DFT results

| Crystal | Symmetry | Case | Method | Remark | Result | experimental value |
|---|---|---|---|---|---|---|
| InGaTe2 | R3m | - | PBE+D3(BJ) | - | V/N 32.5 Å^3/atom | - |
| Sn2PbSi5 | Pm | +2.4% biaxial strain in the (001) plane | GGA-PBE | - | a-axis lattice constant 6.121 Å; b-axis lattice constant 4.302 Å; c lattice constant 8.290 Å; crystallographic density Dx 4.450 g/cc; average nearest-neighbor distance ⟨dNN⟩ 2.485 Å; d_min(Pb–first shell) 2.687 Å | - |
| Ti2ZrCN2 | No. 156 | +1% axial strain in the [1-100] direction | r²SCAN | - | a-axis lattice constant 3.138 Å; c lattice constant 7.584 Å; crystallographic density Dx 5.863 g/cc; average nearest-neighbor distance ⟨dNN⟩ 2.170 Å; d_min(C–first shell) 2.159 Å; first-shell C bond distance (max.) 2.270 Å | - |
| hcp Nb | P63/mmc | - | r²SCAN | - | V/N 18.5 Å^3/atom | Nb (Im-3m): volume = 18.56 Å³/atom (diffraction) |
| KNaAl2Te4 | No. 97 | - | rev-vdW-DF2 | without LO-TO splitting | ω_max(Γ) 331 cm⁻¹ | - |
| TaNbMo2 | No. 47 | shear strain of +4.5% between the [010] and [001] directions | GGA-PBEsol | - | N(E) within ~0.2 eV of EF 0.645 states/eV per atom; average electron speed at the Fermi level 6.811 10⁵ m/s; energy relative to the unstrained structure 11.23 meV/atom; shear stress component 5.103 GPa | - |
| antiperovskite Sr3SnO | No. 221 | - | MACE-MPA-0 (machine-learned potential) | - | formation energy -1.57 eV/atom | - |
| Sc2Al | No. 194 | - | GGA-PBE | - | N(E) within ~0.2 eV of EF 1.240 states/eV per atom | - |